Simulation summary

Task: estimate the CHGNet 0.3.0 (machine-learned potential) result for Sr2ReRhO6 (R-3).
Answer: min. optical phonon freq. at Γ (imag. as negative) 32.30 cm^-1

Task: estimate the r2SCAN+D3(BJ) result for AgSbS16F6 (C2/c, No. 15) (external pressure of 1 GPa).
Answer: a-axis length 16.83 Å, b 7.693 Å, unit cell dimension c 15.30 Å, ρ_calc 2.941 g/cm³, mean nearest-neighbour distance 2.029 Å and d_min(Sb–first shell) 1.890 Å
As measured, AgSbS16F6 (C2/c) has a = 17.535, b = 7.846, c = 15.675 Å (single crystal, single-crystal X-ray diffraction, on the paper's own axes).

Q: What does PBEsol give for HfZrTi2Ni4Si4 (Cm, No. 8) (ε_[100] = +2.4%, uniaxial)?
A: The average volume per atom is 14.3 Å^3/atom.

Q: What does r²SCAN give for Rb2CaF2I2 (I4/mmm, No. 139)?
A: The B0 is 21 GPa.

Q: What does rSCAN give for Au2AgIn (I4/mmm, No. 139)?
A: The N(E) within ~0.2 eV of EF is 0.274 states/eV per atom and the mean magnitude of the group velocity on the Fermi surface is 13.88 10⁵ m/s.

Task: estimate the r²SCAN result for CrAl12 (Im-3, No. 204).
Answer: average volume per atom 15.9 Å^3/atom

Q: What does PBEsol give for Mo4Ir2PtAg (Pmm2, No. 25)?
A: The N(E) within ~0.2 eV of EF is 0.570 states/eV per atom.

Task: estimate the r²SCAN result for Sr2SiGeH12 (R-3m, No. 166).
Answer: electron band mass 0.32 m_0

Q: What does HSE06 give for Ni2Ag2In5Bi (P3m1) (-3% biaxial strain in the (0001) plane)?
A: The calculated electronic band gap is 0.00 eV.

Q: What does HSE06+D3 give for C12H10Br2ZnN2O4 (P-1, No. 2)?
A: The calculated electronic band gap is 3.01 eV.

Q: What does LDA (VWN) give for Na2MgH4 (I4/mmm, No. 139) (remark: doubtful)?
A: The electron band mass is 0.57 m_0.

Q: What does HSE06 give for ZrTiN2 (P2/m, No. 10)?
A: The calculated electronic band gap is 0.00 eV.

Task: estimate the PBEsol+DMFT result for MnCo4Pt (P2/m) (+1.5% uniaxial strain along [100]).
Answer: maximum dynamically screened moment of a d shell in the paramagnetic state 3.211 μ_B and largest instantaneous d-shell moment m_inst 3.459 μ_B

Task: estimate the HSE06 result for La6Bi3PSe2 (C2/m, No. 12).
Answer: average volume per atom 32.0 Å^3/atom

Q: What does r²SCAN give for Fe7Co (R-3m)?
A: The magnetic moment per atom is 2.53 μB per atom.

Task: estimate the PET-OMat-S+D3(BJ) (machine-learned potential) result for Se3S2 (Cc, No. 9).
Answer: average volume per atom 31.0 Å^3/atom

Task: estimate the mBEEF result for V3Pd2Pt (P4/mmm) (+2.4% uniaxial strain along [110]).
Answer: average volume per atom 13.7 Å^3/atom

Task: estimate the r2SCAN+D3(BJ) result for gold monosulfide (Fm-3m, No. 225).
Answer: B0 123 GPa

Q: What does r²SCAN give for Ga2TeSe2 (P1) (+2.4% biaxial strain in the (001) plane)?
A: The a-axis length is 7.065 Å, the b is 7.094 Å, the unit cell dimension c is 6.916 Å, the ρ_calc is 4.909 g/cm³, the mean nearest-neighbour distance is 2.440 Å and the d_min(Se–first shell) is 2.356 Å.

Task: estimate the PBEsol result for manganous pyrophosphate (P21/c, No. 14).
Answer: magnetic moment per atom 0.91 μB per atom

Task: estimate the HSE12s result for Mg2Sc6O (Fm-3m, No. 225) (ε_biax = -4.5% in the (110) plane, all other strains zero).
Answer: calculated electronic band gap 0.00 eV

Task: estimate the MS2 result for BaLaFe2O6 (P4/mmm, No. 123) (remark: doubtful: the run may have ended in a false, metastable or unconverged electronic or spin state).
Answer: magnetic moment per atom 0.35 μB per atom

Q: What does PBEsol give for AlB2N2As (Imm2, No. 44)?
A: The a-axis length is 2.610 Å, the b is 10.53 Å, the unit cell dimension c is 4.316 Å, the ρ_calc is 4.245 g/cm³ and the mean nearest-neighbour distance is 1.810 Å.

Task: estimate the r²SCAN result for CsRb2Ag3BiSb (R3m, No. 160).
Answer: GH 9.13 GPa, Hill-averaged Young's modulus 23.49 GPa, C11 29.60 GPa, C12 11.54 GPa and C13 12.78 GPa

Q: What does LDA give for FePt3Ni2 (Cmmm, No. 65)?
A: The N(E) within ~0.2 eV of EF is 1.091 states/eV per atom, the spin polarisation of the electronic states near the Fermi level is -38.11 % and the largest on-site spin moment is 2.992 μ_B.

Task: estimate the PET-OMat-S (machine-learned potential) result for β-manganese monoboride (ε_[010] = +1.5%, uniaxial).
Answer: average volume per atom 8.4 Å^3/atom
Experimentally, unstrained MnB (Pnma) has a volume of 8.59 Å³/atom (300 K, diffraction).

Task: estimate the r²SCAN result for ScIn3AlN5 (Imm2, No. 44).
Answer: electron band mass 0.16 m_0

Q: What does PBEsol give for Al6SbAs5 (R3, No. 146)?
A: The min. optical phonon freq. at Γ (imag. as negative) is 61.34 cm^-1, the mean electronic dielectric constant ε∞ is 10.06 and the zero-frequency electronic refractive index (directional average) is 3.172.

Q: What does r²SCAN give for Fe5Co6Ga (Cmmm) (+1.5% shear strain between [001] and [010])?
A: The magnetic moment per atom is 2.07 μB per atom.

Q: What does BEEF-vdW give for WHfS2Te2 (P-3m1, No. 164)?
A: The N(E) within ~0.4 eV of EF is 0.472 states/eV per atom.

Q: What does MACE-MPA-0 (machine-learned potential) give for La6C2BiSb (Fm-3m, No. 225)?
A: The E_form is -0.58 eV atom⁻¹.

Task: estimate the PET-OMat-S (machine-learned potential) result for Co3GeSi (Cmcm, No. 63) (remark: without LO-TO splitting).
Answer: highest phonon wavenumber at q = 0 (without LO–TO splitting) 380 cm^-1